Simulation summary

PET-MAD-S 1.6 (machine-learned potential) run on GaTe (gallium telluride), freestanding sheet (remark: without LO-TO splitting) finished: highest zone-center phonon = 289 cm⁻¹
DFT (LDA) run on chalcopyrite AGSe in I-42d, no. 122 (remark: without LO-TO splitting) finished: highest zone-center phonon = 248 cm⁻¹; vs observed: highest zone-centre phonon = 254.8 cm⁻¹ (Raman scattering)
rVV10 run on CaSe2 in I4/mmm, +1% uniaxial strain along [001] (remark: without LO-TO splitting) finished: highest zone-center phonon = 234 cm⁻¹
Tersoff (force field) run on wurtzite Si0.5Ge0.5 in P63mc, no. 186, -1% uniaxial strain along [1-100] (remark: without LO-TO splitting) finished: highest zone-center phonon = 454 cm⁻¹; vs observed: Si0.5Ge0.5 (diamond-type random alloy, Fd-3m): highest zone-centre phonon = 490 cm⁻¹ (film, 300 K, Raman scattering)
GFN1-xTB (tight binding) run on InGa2P3 in P3m1, no. 156, -2.4% biaxial strain in the (11-20) plane (remark: without LO-TO splitting) finished: highest zone-center phonon = 380 cm⁻¹
MACE-MPA-0 (machine-learned potential) run on GaInB2N4 in P2/m (remark: without LO-TO splitting) finished: highest zone-center phonon = 1711 cm⁻¹
DFT-PBE run on MgGeN2 in R3m (remark: without LO-TO splitting) finished: highest zone-center phonon = 794 cm⁻¹
Stillinger-Weber (force field) run on MoSTe, freestanding sheet, +3% biaxial strain in its plane (remark: without LO-TO splitting) finished: highest zone-center phonon = 479 cm⁻¹
GFN1-xTB (tight binding) run on ordered InP0.8As0.2 in R3m, no. 160 (remark: without LO-TO splitting) finished: highest zone-center phonon = 349 cm⁻¹
DFT-PBEsol run on perovskite cesium cadmium fluoride (remark: without LO-TO splitting) finished: highest zone-center phonon = 381 cm⁻¹
PBE+D3(BJ) run on alpha-tin monoxide, -1.6% biaxial strain in the (001) plane (remark: without LO-TO splitting) finished: highest zone-center phonon = 480 cm⁻¹
DFT-PBE run on ZrTaCN in P4/mmm (remark: without LO-TO splitting) finished: highest zone-center phonon = 588 cm⁻¹
DFT-PBEsol run on Li2MgPb in Fm-3m, no. 225 (remark: without LO-TO splitting) finished: highest zone-center phonon = 321 cm⁻¹
DFT-PBE run on Al2PAs in R3m (remark: without LO-TO splitting) finished: highest zone-center phonon = 408 cm⁻¹
DFT (LDA) run on Ge2Sc2Te5 in P-3m1, no. 164 (remark: without LO-TO splitting) finished: highest zone-center phonon = 248 cm⁻¹
DFT-PBE run on SiZrO4 in I-4m2, -3.6% biaxial strain in the (001) plane, other dimensions held (remark: without LO-TO splitting) finished: highest zone-center phonon = 855 cm⁻¹; vs observed: unstrained SiZrO4 (zircon, tetragonal, I41/amd): highest zone-centre phonon = 1008 cm⁻¹ (Raman spectroscopy)
DFT-PBEsol run on VRuSi in F-43m (remark: without LO-TO splitting) finished: highest zone-center phonon = 291 cm⁻¹
DFT (LDA) run on beta-CoGa (remark: without LO-TO splitting) finished: highest zone-center phonon = 249 cm⁻¹
EAM (force field) run on hexagonal close-packed titanium, -2.4% biaxial strain in the (0001) plane, other dimensions held (remark: without LO-TO splitting) finished: highest zone-center phonon = 307 cm⁻¹
bond-order (force field) run on zincblende gallium arsenide, +3% shear strain between [110] and [001] (remark: without LO-TO splitting) finished: highest zone-center phonon = 306 cm⁻¹; vs observed: unstrained GaAs (F-43m): highest zone-centre phonon = 267.5 cm⁻¹ (zone-centre TO phonon)
MACE-MPA-0 (machine-learned potential) run on PbZnTe2 in P-4m2, no. 115 (remark: without LO-TO splitting) finished: highest zone-center phonon = 141 cm⁻¹
DFT-PBEsol run on TaSbO5 in Cmmm, no. 65 (remark: without LO-TO splitting) finished: highest zone-center phonon = 1013 cm⁻¹
DFT-PBEsol run on NbCoTe2, freestanding sheet, +1% biaxial strain in its plane (remark: without LO-TO splitting) finished: highest zone-center phonon = 304 cm⁻¹
MACE-MPA-0 (machine-learned potential) run on WC-type NbN in P-6m2, +1% uniaxial strain along [0001] (remark: without LO-TO splitting) finished: highest zone-center phonon = 539 cm⁻¹